{"formula": "cubic Mg3ZnO4", "sg": "Pm-3m, No. 221", "xc": "PBEsol", "volume [Å³/atom]": 9.5}
{"formula": "orthorhombic ZrNiGe2", "sg": "Pmn21, No. 31", "case": "(010) biaxial strain, ε = -1%", "xc": "PBEsol", "longest distance from Zr to its first shell of neighbours [Å]": 3.167, "strain normal to the (010) plane [%]": 1.096}
{"formula": "rhombohedral Al2AsSb", "sg": "R3m, No. 160", "case": "(0001) biaxial strain, ε = -1.5%", "xc": "PBE+D3(BJ)", "remark": "without LO-TO splitting", "highest zone-center phonon [cm-1]": 368}
{"formula": "monoclinic ZrV3Si2Ge2", "sg": "Pm, No. 6", "xc": "PBEsol", "formation energy [eV/atom]": -0.39}
{"formula": "orthorhombic LiGaSe2", "sg": "Ima2, No. 46", "xc": "PBEsol+D3(BJ)", "remark": "doubtful: it includes the strain energy of another functional's geometry", "energy relative to the R3m order [meV/atom]": -38.72}
{"formula": "trigonal WMoN2", "sg": "P3m1, No. 156", "case": "(0001) biaxial strain, ε = +1.5%", "xc": "WC", "density of states within about 0.4 eV of the Fermi level [states/eV per atom]": 0.394}
{"formula": "Ga2AlB3P6", "sg": "P3m1", "xc": "PBE+D3(BJ)", "volume [Å³/atom]": 16.2}
{"formula": "tetragonal PbV2F8", "sg": "I4/mmm, No. 139", "xc": "r2SCAN", "magnetic moment [μB/atom]": 0.36}
{"formula": "monoclinic Sc3InN4", "sg": "C2/m, No. 12", "xc": "r2SCAN", "lattice constant a [Å]": 10.17, "lattice constant b [Å]": 4.538, "lattice constant c [Å]": 9.066, "density [g/cm³]": 5.422, "mean distance to the nearest neighbour [Å]": 2.238, "β of the conventional cell [°]": 116.4}
{"formula": "monoclinic Zn4SSe3", "sg": "Cm, No. 8", "xc": "MACE-MPA-0 (machine-learned potential)", "formation energy [eV/atom]": -0.74}
{"formula": "tetragonal Li3TaO4", "sg": "I4/mmm, No. 139", "xc": "SevenNet-0 (machine-learned potential)", "remark": "without LO-TO splitting", "highest zone-center phonon [cm-1]": 675}
{"formula": "cubic CoFe", "sg": "Pm-3m, No. 221", "xc": "PBEsol", "lattice constant a [Å]": 2.797, "density [g/cm³]": 8.706, "mean distance to the nearest neighbour [Å]": 2.423, "expt.": "a = 2.86 Å (wairauite), density 8.2 g/cm³ (wairauite)"}
{"formula": "trigonal YScGa2O6", "sg": "P-3m1, No. 164", "case": "(10-10) biaxial strain, ε = -1.5%", "xc": "r2SCAN", "lattice constant c [Å]": 11.52, "density [g/cm³]": 5.302, "mean distance to the nearest neighbour [Å]": 1.968, "shortest distance from Ga to its first shell of neighbours [Å]": 1.893, "longest distance from Ga to its first shell of neighbours [Å]": 1.978, "strain normal to the (10-10) plane [%]": 1.573}
{"formula": "Cu2InScO4", "sg": "P-31m", "case": "-1.5% uniaxial strain along [0001]", "xc": "PBE", "volume [Å³/atom]": 13.7}
{"formula": "rhombohedral SrBiFeMnO6", "sg": "R3, No. 146", "case": "-4.5% [0001] uniaxial strain, lateral dimensions fixed", "xc": "LDA", "largest spin moment on one atom [μB]": 3.705}
{"formula": "tetragonal InS", "sg": "I4/mcm, No. 140", "case": "under uniaxial strain of +1.5% in the [110] direction", "xc": "SCAN", "calculated band gap [eV]": 0.48, "expt.": "unstrained InS (Pnnm): band gap 1.9 eV (single crystal, 300 K, optical measurements)"}